First-principles data

formula	space group	system	method	remark	result	experiment
TiSnO4	I4_1/amd	-	LDA	-	computed direct band gap 2.937 eV	-
Ga2C	P6_3/mmc	-	HISS	doubtful	computed direct band gap 2.816 eV	-
BaLaNO	R3m	+1% biaxial strain parallel to (10-10)	ωB97X	-	computed direct band gap 6.703 eV	-
Be3ZnSe4	Amm2	-	optB86b-vdW	-	computed direct band gap 2.488 eV	-
rock-salt NaF	-	-1.5% biaxial strain parallel to (111)	PBEsol	-	computed direct band gap 6.319 eV	unstrained NaF (Fm-3m): band gap 11.5 eV
cubic diamond (C)	-	+1.2% [111] uniaxial strain	HSE12s	-	computed direct band gap 6.913 eV	unstrained C (diamond, Fd-3m): smallest direct gap 7.5 eV (approximate)
ordered Hf0.5Ti0.5O2	I4_1md	+3.6% [001] uniaxial strain	DD-PBE0+SOC	-	computed direct band gap 4.127 eV	-
4H-SnS2	P63mc	+1.8% shear strain between [0001] and [1-100]	HSE06+D3	-	computed direct band gap 2.535 eV; E_strain 0.130 meV per atom; τ 0.105 GPa	unstrained SnS2 (P-3m1): smallest direct gap 2.88 eV (optical measurement)